{"compound": "rutile GeO2", "system": "uniaxial [100] strain of +1%", "method": "DFT-LDA", "mean electronic relative permittivity": 4.445, "long-wavelength refractive index (mean over directions)": 2.108, "observed": "unstrained GeO2 (P42/mnm): electronic permittivity 4.4 (along c); unstrained GeO2 (crystalline, 6-coordinated Ge, P42/mnm): refractive index 2.016 (at 589 nm, mean over crystal directions if anisotropic)"}
{"compound": "Ag2PdF3Br", "space_group": "Amm2", "method": "GGA-PBEsol", "remark": "doubtful", "mean electronic relative permittivity": 4.846, "long-wavelength refractive index (mean over directions)": 2.201}
{"compound": "Cd2InSbO6", "space_group": "R3", "method": "GGA-PBEsol", "remark": "doubtful", "mean electronic relative permittivity": 5.251, "long-wavelength refractive index (mean over directions)": 2.292}
{"compound": "NiHgF6", "space_group": "R-3", "method": "GGA-PBEsol", "remark": "doubtful", "mean electronic relative permittivity": 5.696, "long-wavelength refractive index (mean over directions)": 2.387}